Within HSE, the (110) surface of Cs2Pt2NiSe4 (Fmmm) (d_slab = 11.3 Å) is found to have a calculated energy gap of 0.0 eV.
Within GGA-PBEsol, Co substituting for Sn in ilmenite-type ZnSnO3 (R-3) (1 in 8) (remark: doubtful) is found to have a calculated largest Eg near the Fermi energy of 0.841 eV. When undoped ZnSnO3 (R-3) is measured, the optical gap is 3.7 eV (at an unstated temperature, by optical absorption).
Te substituting for I (site 1 of 3) in CsRb4I5 (Immm) (1 in 15) was studied in r2SCAN+D3(BJ)-ATM, where its total spin magnetic moment of the cell equals 1 μ_B and its maximum spin magnetic moment on a single atom equals 0.808 μ_B.
The point defect N_{C} (next to 6 Ta) in ordered Ta0.5Nb0.5C (R-3m) (25% N-doped) was studied in r²SCAN, where its DOS near EF (about ±0.4 eV) equals 0.313 states/eV per atom.
ordered Ge0.125Si0.875 (R-3m) (+0.8% biaxial epitaxial strain on (0001), i.e. {111} referred to the cubic parent cell) was studied in HSE, where its DOS near EF (about ±0.4 eV) equals 0.382 states/eV per atom.
The (110) surface of MoMnIrSi (F-43m) (d_slab = 6.3 Å) was studied in vdW-DF (remark: doubtful), where its work function equals 4.4 eV.
Within r2SCAN+D3(BJ), the point defect Ti_{Bi} in Bi2S3O12 (C2/c) (1/4 substitution) (remark: doubtful: differences from other cells or methods may come from unequal k-meshes, smearings or other settings) is found to have a maximum spin magnetic moment on a single atom of 0.801 μ_B.
Within HLE16, RbCaF3 (P4/mbm) is found to have a calculated largest Eg near the Fermi energy of 9.562 eV and a calculated energy gap between occupied and unoccupied states of 9.562 eV. As measured, RbCaF3 (Pm-3m) has a band gap of 10.9 eV.
The (010) surface of Sr5N2S2 (C2/m) (d_slab = 7.3 Å) was studied in r²SCAN, where its calculated Eg (direct) equals 0.886 eV.
Within r²SCAN, the point defect Zn_{In} in ordered In0.25Ga0.75P (Amm2) (1/4 substitution) is found to have a calculated largest Eg near the Fermi energy of 1.466 eV and a calculated energy gap between occupied and unoccupied states of 0.000 eV.
The point defect B_{Si} (site 2 of 5) in ordered Sn0.2Si0.8 (Cm) (1/24 substitution) was studied in HSE, where its calculated largest Eg near the Fermi energy equals 0.305 eV and its calculated energy gap between occupied and unoccupied states equals 0.000 eV.
Within GGA-PBEsol, Ba2RhNi2 (R-3m) is found to have a lattice constant a of 4.230 angstrom, a cell parameter along the c axis of 27.57 angstrom, a crystal density of 5.771 g/cm³, an avg. NN distance rNN of 2.571 angstrom and a closest atom–atom distance of 2.463 angstrom.
The point defect O_{C} (site 2 of 3) in Ti6C5F (C2/m) (1/20 substitution) was studied in GGA-PBEsol, where its DOS near EF (about ±0.4 eV) equals 0.333 states/eV per atom.
Ti2MnF9 (P-3m1) was studied in GGA-PBEsol, where its bulk modulus B equals 90 GPa.
The (010) surface of Sr2NiGe2 (C2/m) (d_slab = 4.3 Å) was studied in r²SCAN, where its calculated energy gap equals 0.0 eV.
In2Al5P2As5 (Cm) was studied in SCAN+rVV10, where its calculated largest Eg near the Fermi energy equals 1.306 eV and its calculated energy gap between occupied and unoccupied states equals 1.306 eV.